NbSe2Cl2 (P-1): theory against experiment

Volume. Calculations give 23.11 Å³/atom with PET-OMat-S+D3(BJ) (machine-learned potential), 27.85 Å³/atom with DFT (PBE), 24.02 Å³/atom with r2SCAN+D3(BJ)-ATM, 23.55 Å³/atom with rev-vdW-DF2, 23.3 Å³/atom with SevenNet-l3i5+D3(BJ) (machine-learned potential), 23.93 Å³/atom with HSE06+D3, 23.62 Å³/atom with r2SCAN+D3(BJ), 24.21 Å³/atom with rVV10, 23.43 Å³/atom with vdW-DF-cx and 23.78 Å³/atom with r2SCAN+rVV10. Experiment gives 23.68 Å³/atom (diffraction).